DFT results

Ba2IrCu (R3m) (+0.75% biaxial strain in the (0001) plane) was studied in r2SCAN meta-GGA (remark: without LO-TO splitting), where its highest Γ-point phonon frequency equals 175 cm^-1. rhombohedral Al3 As4 Bi1 In2 (No. 160) was studied in PET-OMAD-S (machine-learned potential), where its elastic stiffness constant C$_{44}$ equals 22.95 GPa, its Poisson's ratio from the Hill-averaged bulk and shear moduli equals 0.298, its longitudinal sound velocity v$_l$ (polycrystalline) equals 4.164 km s⁻¹, its v$_t$ (polycrystal) equals 2.234 km s⁻¹ and its θ$_D$ from the mean sound velocity equals 248.7 K. Within PBEsol+DMFT, tetragonal Ag2 Ba4 C1 Co2 N1 (No. 139) is found to have a largest screened d-shell local moment in the paramagnetic phase of 1.109 μB, a largest equal-time local magnetic moment of any d shell of 1.760 μB and a m*/m$_{band}$ of 3.311. Within r2SCAN meta-GGA, hexagonal Ca1 S2 Sc1 (No. 194) (on the lattice of CaYS2) is found to have a calculated energy band gap of 0.0 eV. Within GGA-PBEsol, orthorhombic Al4 P3 Sc1 Se3 (No. 25) (remark: without LO-TO splitting) is found to have a highest Γ-point phonon frequency of 429 cm^-1. Within DFT-LDA, cubic Cs2 F6 P1 Rb1 (No. 225) (on the lattice of Cs2RbAsF6) (remark: without LO-TO splitting) is found to have a highest Γ-point phonon frequency of 497 cm^-1. tetragonal Al1 Ga1 In2 N4 (No. 82) was studied in r2SCAN meta-GGA, where its mass per unit volume equals 6.083 g/cm^3, its average nearest-neighbor distance ⟨d$_{NN}$⟩ equals 1.971 angstrom, its lattice constant a equals 4.743 angstrom, its c-axis length equals 9.278 angstrom and its average distance from the Ga site to its 4 nearest neighbors equals 1.963 angstrom. tetragonal Ca1 Cs1 P1 (No. 129) was studied in GGA-PBEsol, where its θ$_D$ from the mean sound velocity equals 199.4 K. Within r2SCAN meta-GGA, trigonal Al1 As2 Bi2 In3 (No. 156) (on the lattice of In3AlAs2Sb2) is found to have an average DOS within approximately ±0.2 eV of the Fermi level of 0.080 states/eV per atom. Within GGA-PBEsol, rhombohedral Ca1 Ni4 O8 (No. 166) (-1.5% uniaxial strain along [0001]) is found to have an average DOS within approximately ±0.4 eV of the Fermi level of 0.617 states/eV per atom, a DOS spin polarization near E$_F$ of 33.27 %, a largest atomic spin magnetic moment of 1.218 μB, an E$_{strained}$ − E$_{unstrained}$ of 0.890 meV atom⁻¹ and a uniaxial stress (tension positive) of -1.615 GPa. tetragonal As1 B2 P1 (No. 115) was studied in r2SCAN+D3(BJ)-ATM, where its volume per atom equals 13 Å³/atom. cubic In3 Se4 V1 (No. 217) was studied in DD-r2SCANH, where its calculated energy band gap equals 2.0 eV. tetragonal Ag2 Al1 B1 Se4 (No. 82) was studied in GGA-PBEsol, where its calculated energy band gap equals 1.2 eV. orthorhombic Ag2 Fe1 S4 Sn1 (No. 42) was studied in HSE06 hybrid DFT, where its net spin moment equals 0.0 Bohr magnetons per atom. Within r2SCAN meta-GGA, TiWSi (P4/nmm) (on the lattice of TiVSi) (remark: without LO-TO splitting) is found to have a highest Γ-point phonon frequency of 431 cm^-1. Within PET-MAD-S 1.6 (machine-learned potential), rhombohedral Br6 Pd1 Pt1 (No. 148) is found to have a lowest zone-centre optic mode frequency (negative when imaginary) of 66.96 cm^-1. Within r2SCAN+rVV10, rhombohedral N1 O3 Y3 (No. 166) is found to have an E$_f$ of -3.3 eV per atom. Within r2SCAN+rVV10, rhombohedral Ge2 La1 Nb1 O6 (No. 146) (remark: doubtful) is found to have an electron effective mass of 2.93 mₑ. A15 Nb$_3$Rh (+0.5% uniaxial strain along [110]) was studied in HSE06 hybrid DFT, where its average DOS within approximately ±0.2 eV of the Fermi level equals 0.388 states/eV per atom, its E$_{strained}$ − E$_{unstrained}$ equals 0.309 meV atom⁻¹ and its uniaxial stress (tension positive) equals 1.179 GPa. SnGeS3 (R-3) was studied in TASK, where its directional harmonic mean hole mass ⟨1/m$_h$*⟩⁻¹ equals 0.807 mₑ. trigonal Ba1 Br6 Ca2 (No. 162) was studied in GGA-PBEsol, where its Hill-averaged shear modulus G$_H$ equals 7.09 GPa, its E$_{VRH}$ equals 19.14 GPa, its elastic stiffness constant C$_{11}$ equals 33.28 GPa, its elastic stiffness constant C$_{12}$ equals 19.61 GPa and its elastic stiffness constant C$_{13}$ equals 17.19 GPa. LiZnN (F-43m) was studied in PET-OMat-S+D3(BJ) (machine-learned potential), where its volume per atom equals 10 Å³/atom. When it is measured, the volume is 9.67 Å³/atom (diffraction). cubic Au2 Tl1 Y1 (No. 225) was studied in GGA-PBEsol, where its average DOS within approximately ±0.2 eV of the Fermi level equals 0.420 states/eV per atom, its mean Fermi velocity ⟨v$_F$⟩ equals 8.740 10⁵ m/s, its Hill-averaged shear modulus G$_H$ equals 19.42 GPa, its E$_{VRH}$ equals 54.50 GPa, its elastic stiffness constant C$_{11}$ equals 103.5 GPa and its elastic stiffness constant C$_{12}$ equals 88.91 GPa. orthorhombic Cs1 Nb1 S3 (No. 38) was studied in GGA-PBEsol, where its v$_t$ (polycrystal) equals 1.502 km s⁻¹ and its θ$_D$ from the mean sound velocity equals 164.9 K.